Computed values

Task: estimate the PET-OMAD-S (machine-learned potential) result for SbBN2 [R3m] ((0001) biaxial strain, ε = -1.6%).
Answer: mean atomic volume 10.3 A^3/atom

Q: What does DFT-PBEsol give for TaN (tantalum nitride) [P63mc] (at p = 8 GPa)?
A: The mean atomic volume is 12.4 A^3/atom.
As measured, TaN (P6/mmm) at ambient pressure has a volume of 11.31 Å³/atom (diffraction).